Simulation summary

formula  space group  system  experimental value  method  remark  top zone-centre optical mode [cm^-1]
VIr3  Pm-3m  -  -  PBEsol  without LO-TO splitting  185
ZrNbC2  P-6m2, #187  -  -  PET-OMat-S (machine-learned potential)  without LO-TO splitting  618
chalcopyrite ZnGeAs2  I-42d, #122  uniaxially strained by +0.5% along [001]  unstrained ZnGeAs2 (I-42d): highest zone-centre phonon = 276 cm⁻¹ (room-temperature micro-Raman)  PET-OMat-S (machine-learned potential)  without LO-TO splitting  257
EuSrSe2  P4/mmm, #123  -  -  PBE  without LO-TO splitting  150
rock-salt CsBr  Fm-3m, #225  -  CsBr (Pm-3m): highest zone-centre phonon = 76.39 cm⁻¹ (measured phonon dispersion)  WC  without LO-TO splitting  70
Ta3VS10  Cm  -  -  PET-MAD-S 1.6 (machine-learned potential)  without LO-TO splitting  473
PbGe5  P3m1, #156  -  -  MACE-MPA-0 (machine-learned potential)  without LO-TO splitting  248
ZrWSe4  Pc  -  -  GFN1-xTB (tight binding)  doubtful: it relaxed to a cell whose proportions differ from the given one's by over 8%; without LO-TO splitting  240
Li3Co2AuO6  C2/m  -  -  SevenNet-0 (machine-learned potential)  doubtful: it relaxed to a cell whose proportions differ from the given one's by over 8%; without LO-TO splitting  574
CuO  P42/mmc, #131  -  CuO (monoclinic tenorite, C2/c): highest zone-centre phonon = 633.5 cm⁻¹ (powder, in situ Raman)  PBEsol  doubtful; without LO-TO splitting  538
MgPb3  Pm-3m, #221  -  -  MACE-MPA-0 (machine-learned potential)  without LO-TO splitting  112
IrCo3Si4  R3, #146  uniaxially strained by +2% along [0001]  -  GFN1-xTB (tight binding)  without LO-TO splitting  386